Computed values

PBEsol gives K2WCuF6 (Fm-3m) a magnetic moment per atom of 0.30 Bohr magnetons per atom.

PBE gives rhombohedral indium aluminum gallium oxide (In2AlGaO6) (R3, #146) (-3% biaxial strain parallel to (0001)) a strain-induced change in total energy of 26.73 meV atom⁻¹ and an average in-plane normal stress (+ tensile, − compressive) of -13.09 GPa.

PBEsol predicts that tetragonal tungsten molybdenum oxide (W3MoO12) (I4mm, #107) (under an applied pressure of 6 GPa) has a cell volume per atom of 13.5 Å³/atom.

PET-OMat-S (machine-learned potential) gives hexagonal tantalum vanadium nitride (TaV2N3) (P-6m2, #187) a bulk modulus K of 338 GPa.

optB88-vdW predicts that trigonal copper indium gallium oxide (Cu4InGa3O8) (P-3m1, #164) (+1% biaxial strain parallel to (10-10)) (remark: doubtful) has a hole effective mass (harmonic mean over directions) of 1.805 mₑ.

r2SCAN predicts that monoclinic intermetallic PdRhCo4Pt2 (P2/m, #10) has a magnetic moment per atom of 1.19 Bohr magnetons per atom.

PBEsol predicts that monoclinic Ge3Si3N8 (C2, #5) (-3% biaxial strain parallel to (100)) has an average electron effective mass of 0.44 mₑ.

PBEsol gives hexagonal intermetallic HfZr (P-6m2, #187) (under an applied pressure of 6 GPa) a density of states within about 0.2 eV of the Fermi energy of 0.887 states/eV per atom and an average Fermi velocity of 3.054 10⁵ m/s.

vdW-DF-cx predicts that monoclinic iron nickel bromide (FeNiBr4) (C2/m, #12) has a density of states within about 0.2 eV of the Fermi energy of 0.785 states/eV per atom, an electron spin polarization in an energy window around E_F of -99.99 % and a maximum spin magnetic moment on a single atom of 3.585 μ_B.

PET-OMat-S (machine-learned potential) gives monoclinic intermetallic Ir3Co2Al5 (C2/m, #12) a bulk modulus K of 204 GPa.

PBE gives Mo (Im-3m) a cell volume per atom of 15.9 Å³/atom. Measurements on it find a volume of 15.59 Å³/atom (diffraction).

rev-vdW-DF2 predicts that a 2D slab of titanium molybdenum telluride (TiMoTe4) (uniaxial strain ε_xx = +2%, x ∥ shortest lattice vector) has a density of states within about 0.2 eV of the Fermi energy of 0.748 states/eV per atom.

LDA gives tetragonal platinum copper arsenide (PtCu3As2) (P-4m2, #115) (+3% shear, axes [001] and [110]) a density of states within about 0.2 eV of the Fermi energy of 0.379 states/eV per atom and a strain-induced change in total energy of 0.459 meV atom⁻¹.

PW91 gives rutile vanadium dioxide (P4_2/mnm, #136) (+2% strain along [001], no Poisson relaxation) a magnetic moment per atom of 0.33 Bohr magnetons per atom.

PET-OMat-S+D3(BJ) (machine-learned potential) gives tetragonal mercury zinc sulfide (Hg2ZnS3) (I-4m2, #119) a shear modulus (VRH average) of 19.06 GPa, an isotropic Young's modulus in the Voigt–Reuss–Hill (VRH) scheme of 51.80 GPa, a c11 of 92.64 GPa, a c12 of 34.78 GPa, a c13 of 54.56 GPa and a c33 of 79.29 GPa.

r2SCAN gives hexagonal mercury bismuth oxide (HgBiO2) (P6_3/mmc, #194) (remark: doubtful: it includes the strain energy of another functional's geometry) a ΔH_f of -0.64 eV/atom.